First-principles data

formula & space group & case & functional & remark & result & lab value \\
\hline
V3PtN & C2/m & (100) surface, 13.2 Å film & r²SCAN+SOC & - & work function Φ 4.91 eV & - \\
tetragonal CsIn3 & #119 & - & GGA-PBEsol & - & lattice constant a 7.059 Å; unit-cell edge length c 16.75 Å; volumetric mass density 5.698 g cm⁻³; avg. NN distance rNN 3.156 Å; average distance between Cs and its 16 nearest neighbours 4.152 Å & a = 7.047, c = 16.803 Å (diffraction) \\
orthorhombic Ti3FeN & #63 & - & GGA-PBEsol & - & V/N 12.3 Å³ per atom & - \\
tetragonal Ta4AlGe & #124 & titanium replacing tantalum, sublattice concentration 1/16 & DFT-LDA & - & density of states within about 0.4 eV of the Fermi energy 0.622 states/eV per atom & - \\
Cd3Hg2Zn3S8 & P3m1 & neutral Zn-on-Hg antisite (site 2 of 2), 48-atom cell, from the pure elements & BEEF-vdW & doubtful: it includes the strain energy of another functional's geometry & formation energy -2.16 eV & - \\
trigonal Y2Zn6Ge3 & #157 & neutral germanium vacancy defect, 33-atom host supercell & r²SCAN & - & density of states within about 0.4 eV of the Fermi energy 0.243 states/eV per atom & - \\
tetragonal LaFeIrSi2 & #119 & (100) face, thickness t = 10.2 Å & GGA-PBEsol & - & density of states within about 0.2 eV of the Fermi energy 0.687 states/eV per atom; spin polarization P close to the Fermi level -20.88 %; largest atomic spin magnetic moment 1.956 Bohr magnetons & - \\
Si3C2Sn & P3m1 & O substituting for C (site 2 of 4), 1 in 12 & HSE & - & density of states within about 0.4 eV of the Fermi energy 0.087 states/eV per atom & - \\
tetragonal Mg2AgAlSe4 & #121 & (100) face, thickness t = 14.9 Å & GGA-PBEsol & - & conduction band minimum below the vacuum level 4.84 eV & - \\
NbRhAl2 & - & (110) film, about 8 Å thick (on the ordered crystal's own axes), with Cu for the outermost Al & r²SCAN & - & density of states within about 0.2 eV of the Fermi energy 0.815 states/eV per atom & - \\
tetragonal Mn4FePtNi4 & #99 & (110) face, thickness t = 4.1 Å & r²SCAN & - & magnetic moment 2.32 Bohr magnetons per atom & - \\
monoclinic Y5Ru2O12 & #12 & - & HSE & - & lattice constant a 12.27 Å; cell length b 5.762 Å; unit-cell edge length c 7.317 Å & - \\
hexagonal SrPt6Ga4 & #187 & lead replacing gallium (9-fold site), sublattice concentration 1/12 & rVV10 & doubtful: it includes the strain energy of another functional's geometry & energy of substitution 2.16 eV & - \\
orthorhombic ordered PbSe0.5Te0.5 & #31 & - & HSEsol & - & calculated Eg 0.90 eV & PbSe0.5Te0.5 (alloy, Fm-3m): band gap = 0.3 eV (300 K, optical gap) \\
hexagonal SrAuAs & #187 & - & GGA-PBEsol & - & V/N 24.4 Å³ per atom & - \\
tetragonal CaCuBN & #129 & neutral copper vacancy defect, 32 atoms per supercell, pure elements as reference & HSE & doubtful: it includes the strain energy of another functional's geometry & formation energy 0.65 eV & - \\
TiZnBi & - & (001) film, about 14 Å thick ({001} on the underlying tetragonal axes), with Sn for the outermost Bi & GGA-PBEsol & - & work function Φ 4.31 eV & - \\
Ba2TiMnSe6 & P-3m1 & (10-10) surface, 12.0 Å film & r²SCAN & not the ground state & density of states within about 0.2 eV of the Fermi energy 0.242 states/eV per atom; spin polarization P close to the Fermi level 4.89 %; largest atomic spin magnetic moment 3.084 Bohr magnetons & - \\
monoclinic ordered GaP0.8Sb0.2 & #8 & neutral phosphorus vacancy defect (site 3 of 4), 30-atom host supercell & r²SCAN & - & average outward breathing displacement of the defect's nearest neighbours -0.157 Å; maximum change in position of a host atom 0.502 Å & - \\
orthorhombic Co3NiSiGe & #31 & - & HSE12s & - & density of states within about 0.4 eV of the Fermi energy 0.253 states/eV per atom; spin polarization P close to the Fermi level -10.81 %; largest atomic spin magnetic moment 1.918 Bohr magnetons & - \\
tetragonal K3VO4 & #121 & (100) face, thickness t = 13.9 Å & HISS & - & calculated smallest direct gap 4.966 eV & - \\
monoclinic Ge6Si5C3 & #8 & phosphorus replacing carbon (next to 4 Ge), sublattice concentration 1/6 & AM05 & doubtful: it includes the strain energy of another functional's geometry & energy of substitution -1.46 eV & - \\
monoclinic Sc6Ge2PS3 & #12 & neutral germanium vacancy defect, 36 atoms per supercell, pure elements as reference & HSE & doubtful: it includes the strain energy of another functional's geometry & formation energy 2.18 eV & - \\
hexagonal ScGaO3 & #194 & neutral hydrogen interstitial, 30-atom host supercell & TPSS & - & calculated largest energy gap near the Fermi level 2.243 eV; calculated E_gap (HOMO-LUMO) 0.000 eV & - \\